DFT results

r2SCAN+SOC run on CuGeHfSi (P4/nmm, No. 129) finished: atomic volume = 15.6 Å^3/atom
DFT (r2SCAN) run on rhombohedral nickel carbide, ε_biax = -1% in the (10-10) plane (remark: without LO-TO splitting) finished: highest-frequency Γ mode without LO–TO splitting = 698 cm-1
hybrid DFT (HSE06) run on Cu5Fe4 (I4/mmm, No. 139) (remark: doubtful: it relaxed to a cell whose proportions differ from the given one's by over 8%) finished: near-Fermi-level density of states (DOS, window half-width ≈ 0.2 eV) = 0.378 states/eV per atom, spin polarization P close to the Fermi level = -38.40 %, largest local spin magnetic moment μ_spin = 3.231 μB
OFR2 run on CrVO4-type indium phosphate (Cmcm, No. 63) (remark: doubtful: it relaxed to a cell whose proportions differ from the given one's by over 8%) finished: calculated VBM–CBM gap = 2.38 eV [measured: band gap = 4.5 eV (orthorhombic)]
DFT (PBEsol) run on hexagonal GaInO3 (P63/mmc, No. 194), uniaxial strain ε = -2.25% along [11-20] finished: lowest Γ-point phonon frequency excluding acoustic modes (imaginary reported as negative) = 80.85 cm-1, average ε∞ = 4.578, mean long-wavelength refractive index = 2.140
DFT (r2SCAN) run on hexagonal PtSn finished: crystal density = 12.84 g/cc, mean distance to the closest neighbouring atom = 2.746 angstrom, length of lattice vector a = 4.137 angstrom, cell length c = 5.476 angstrom, Pt-site bond length averaged over the 6 nearest neighbours = 2.748 angstrom [measured: density = 13.18 g/cm³ (niggliite, nickeline group), a = 4.1, c = 5.43 Å (NiAs type)]
DFT (r2SCAN) run on B19 MoRh (Pmma), +2.4% uniaxial strain along [010], other dimensions held finished: near-Fermi-level density of states (DOS, window half-width ≈ 0.2 eV) = 0.796 states/eV per atom, ⟨vF⟩ = 5.025 10⁵ m/s, applied uniaxial stress (σ > 0 for tension) = 11.52 GPa
PET-MAD-S 1.6+D3(BJ) (machine-learned potential) run on cesium pentafluoroaluminate (P4/mmm, No. 123) finished: elastic stiffness constant C44 = 20.76 GPa, ν (Hill average) = 0.266, longitudinal wave velocity of the polycrystalline aggregate = 3.790 km s⁻¹, S-wave velocity of the polycrystalline material = 2.140 km s⁻¹, Debye temperature from elastic constants = 259.5 K
HSEsol run on Ga2In3Rh (Immm, No. 71) finished: near-Fermi-level density of states (DOS, window half-width ≈ 0.2 eV) = 0.294 states/eV per atom
DFT (LDA) run on potassium indium tungstate (P-3m1, No. 164) finished: average ε∞ = 2.962, mean long-wavelength refractive index = 1.721, signed birefringence (nε − nω) = -0.040
hybrid DFT (HSE06) run on CV2 (P-3m1, No. 164), uniaxial strain ε = -1.2% along [11-20] finished: atomic volume = 10.4 Å^3/atom [measured: unstrained CV2 (Pbcn): volume = 10.99 Å³/atom (diffraction)]
PBEsol+D3(BJ) run on ordered Cs0.5K0.5NaTe (P-3m1, No. 164) finished: E_form = -1.01 eV atom⁻¹